DFT results

According to MACE-MPA-0 (machine-learned potential), LuTiB₄ in Immm has a bulk elastic modulus of 242 GPa.
At the DFT-PBE level, a (112̄0)-oriented surface of ordered In₀.₅Al₀.₅P₀.₅As₀.₅ in R3m (thickness t = 8.1 Å) shows a CBM depth below vacuum of 3.89 eV.
At the DFT (LDA) level, a (101̄0)-oriented surface of MgYGa in P6̄2m (thickness t = 18.5 Å) shows an average nearest-neighbour interatomic distance of 2.822 Å, a slab thickness between the outermost nuclei of 17.31 Å and a smallest interatomic separation of 2.713 Å.
At the PET-MAD-S 1.6 (machine-learned potential) level, a (112̄0)-oriented surface of ordered Sn₀.₈Ge₀.₂Se₀.₂Te₀.₈ in R3m (thickness t = 6.5 Å) shows a surface formation energy of 0.40 J/m².
At the SevenNet-0 (machine-learned potential) level, B₈N₄AsP₃ in R3m shows a C44 of 88.77 GPa, a highest phonon frequency at q = 0 for the cell used in the calculation of 1030 1/cm and a formation energy referenced to the R3m phases of B₂NP and B₂NAs of 1.906 meV/atom.
At the HSE06@PBE level, α-LiGaO2 in R-3m shows a theoretical smallest direct gap of 5.919 eV. As measured, LiGaO2 (orthorhombic, Pna21) has a band gap of 5.6 eV.
According to DFT-PBE, zinc-blende AlN has a cell volume per atom of 10.7 Å3/atom. Experimentally, AlN (P63mc) has a volume of 10.43 Å³/atom (diffraction).
At the LAK level, the (11-20) surface of GaAl2As2P in P3m1 (7.9 Å film) shows an ionization potential of 5.69 eV.
At the DFT-PBE level, a (010)-oriented surface of CoP₂ in P2₁/c (thickness t = 5.5 Å) shows an ionization potential of 5.19 eV.
At the DFT-PBE level, a neutral O vacancy (4-fold site) in Cs3ScV2O8 in P-3m1 (28-atom cell) shows a max. displacement of host atoms of 0.621 Å.
At the AM05 level, TiTaC₂ in P2/m (remark: doubtful: it includes the strain energy of another functional's geometry) shows an E_form of -0.82 eV/atom.
At the DFT-PBE level, an atomically thin sheet of VCrCl₆ in R3 (layer count 1) shows a magnetic moment per atom of 0.62 Bohr magnetons per atom.
At the PBE+D3(BJ) level, NbWSSe₃ in P3m1 (remark: doubtful) shows a N(E) within ~0.4 eV of E_F of 0.412 states/eV per atom.
According to r2SCAN+SOC, a (101)-oriented surface of CuAl2-type Zr₂Rh (thickness t = 6.3 Å) has a N(E) within ~0.2 eV of E_F of 1.206 states/eV per atom.
According to DFT-PBEsol, the (100) surface of ZrNiSi2 in Pmn21 (9.6 Å film) has a work function φ of 4.11 eV.
At the DFT-PBEsol level, Ba₂SrPt₃Sb₃ in R32 shows a lattice parameter a of 7.846 Å, a unit-cell parameter c of 14.19 Å, a theoretical density of 8.643 g/cm^3, an average nearest-neighbour interatomic distance of 2.907 Å and a smallest interatomic separation of 2.604 Å.
According to rSCAN, a neutral Al-on-Ga antisite (site 2 of 2) in ordered Ga₀.₅Al₀.₅N in P3m1 (supercell size: 32 atoms, reference: pure elements) (remark: doubtful: it includes the strain energy of another functional's geometry) has a formation energy of -1.98 eV.
According to PBEsol+D3, a (110)-oriented surface of InGa₂P₃ in Cmc2₁ (thickness t = 11.7 Å) has a CBM depth below vacuum of 3.79 eV.
According to PBE+D3(BJ), a Nb-for-W substitution (site 2 of 3) in ordered W₀.₇₅Mo₀.₂₅S₂ in Pmm2 (1 in every 6 substituted) has a theoretical largest eigenvalue gap in the neighborhood of the Fermi level of 0.598 eV and a theoretical gap between the highest occupied and lowest unoccupied levels of 0.000 eV. Experimentally, W0.75Mo0.25S2 (alloy, P63/mmc) has a band gap of 2.27 eV (1 layer, 300 K, scanning tunnelling spectroscopy).
According to DFT (LDA), a Hg-for-Ga substitution (site 1 of 2) in In₂GaN₃ in P3m1 (1 in every 6 substituted) has a lattice parameter a of 3.415 Å, a unit-cell parameter c of 16.64 Å, a mean dopant–neighbour distance over the 4 closest atoms of 2.292 Å and a per-atom volume change ΔV/V_0 of 1.844 %.
At the DFT (LDA) level, a Sb-for-Nb substitution in Ba₂ZrNbO₆ in Fm3̄m (1 in every 4 substituted) (remark: doubtful: it includes the strain energy of another functional's geometry) shows a substitutional energy of 4.97 eV.
According to DFT-PBEsol, ferroelectric LiTaO3 in R3c (remark: doubtful: it includes the strain energy of another functional's geometry) has an E_form of -2.79 eV/atom. Experiment gives it a formation enthalpy of -1416 kJ/mol (rhombohedral, powder, 298 K, oxide melt solution calorimetry with thermochemical cycle).
At the DFT (r2SCAN) level, a neutral vacant As site (next to 2 As, 1 Cd and 1 Zn) in ordered Zn₀.₇₅Cd₀.₂₅As₂ in C222 (supercell size: 24 atoms, reference: pure elements) shows a formation energy of 1.69 eV.
According to DFT (LDA), a neutral vacant Co site in CoNiSi₄ in R3̄m (supercell size: 24 atoms, reference: pure elements) (remark: doubtful: it includes the strain energy of another functional's geometry) has a formation energy of 3.39 eV.